DFT results

According to r2SCAN, K2LiScCl6 (I4/m) has a volume of 24.8 Å³ per atom.
At the r2SCAN level, 2H-YCuO2 (P63/mmc) shows a volume of 15.3 Å³ per atom.
According to r2SCAN, MgZn₂S₃ (Cmc2₁) has a volume of 20.6 Å³ per atom.
At the PBEsol level, Ca12SnSi3O4 (Im-3m) shows a volume of 20.7 Å³ per atom.
According to MS1, MgSO₄ (F4̄3m) has a volume of 19.7 Å³ per atom. In the lab, MgSO4 (Pnma) shows a volume of 11.35 Å³/atom (293 K, diffraction).
At the BLYP level, Zr₃Sc₃Sn₂ (Fmmm) shows a volume of 23.4 Å³ per atom.
At the SevenNet-0 (machine-learned potential) level, VCo2Ga (Fm-3m) shows a volume of 12.0 Å³ per atom. Experimentally, VCo2Ga (Fm-3m) has a volume of 12.08 Å³/atom (diffraction).
According to PBEsol, Ca₂CdBi₂ (Cmc2₁) has a volume of 30.0 Å³ per atom.
According to SG4, Tl2HgSiSe4 (I-42m) has a volume of 26.0 Å³ per atom.
At the r2SCAN level, Sr4P2ClBr (P2/m) shows a volume of 31.1 Å³ per atom.
At the MACE-MPA-0 (machine-learned potential) level, Ti₂Pd (Fmmm) shows a volume of 16.0 Å³ per atom. Experiment gives Ti2Pd (I4/mmm) a volume of 16.00 Å³/atom (diffraction).
According to PBEsol, BaLaNi₂As₂ (P3̄m1) has a volume of 21.5 Å³ per atom.
According to PET-OMAD-S (machine-learned potential), Na3LaAs2 (C2/m) has a volume of 23.7 Å³ per atom.
According to HSE06, Rb₂GeClIBr₂ (Immm) has a volume of 38.7 Å³ per atom.
According to PBEsol, Mg3La2Co2 (C2/m) has a volume of 21.6 Å³ per atom.
According to PBEsol, Ca₃MgO₄ (Cmmm) has a volume of 12.6 Å³ per atom.
At the OFR2 level, KMgSbCl6 (P312) shows a volume of 28.2 Å³ per atom.
According to PET-MAD-S 1.6 (machine-learned potential), HfPt₈ (I4/mmm) has a volume of 15.7 Å³ per atom.
According to PET-MAD-S 1.6 (machine-learned potential), LaHfRh₂ (P4/mmm) has a volume of 19.6 Å³ per atom.
According to r2SCAN, VReCoPt (P2/m) has a volume of 13.1 Å³ per atom.
According to r2SCAN, Ca₄Mg (I4/m) has a volume of 38.7 Å³ per atom.
According to PBEsol, CoPtB2 (C2/m) has a volume of 9.1 Å³ per atom.
According to r2SCAN, Rb₂RuI₆ (Fm3̄m) has a volume of 40.2 Å³ per atom.
At the r2SCAN level, V₂W (C2/m) shows a volume of 14.2 Å³ per atom.
According to r2SCAN, Cd₈SeTe₇ (Pmm2) has a volume of 34.4 Å³ per atom.
At the r2SCAN level, ScHf₄Rh₅ (P4/mmm) shows a volume of 17.1 Å³ per atom.
According to PBEsol, Nb₈W (I4/mmm) has a volume of 17.3 Å³ per atom.
According to PBEsol, MnCu₄In (P6₃mc) has a volume of 13.4 Å³ per atom.
At the r2SCAN+D3(BJ) level, In₂Sb₂S₃Te₃ (Pm) shows a volume of 27.5 Å³ per atom.
According to PBEsol, CaCoSi (P4/nmm) has a volume of 18.1 Å³ per atom.
At the PBEsol level, AgCu₂ (P3̄m1) shows a volume of 13.3 Å³ per atom.
According to PET-MAD-S 1.6 (machine-learned potential), Ag4C4N4TeS3 (Pm) has a volume of 21.7 Å³ per atom.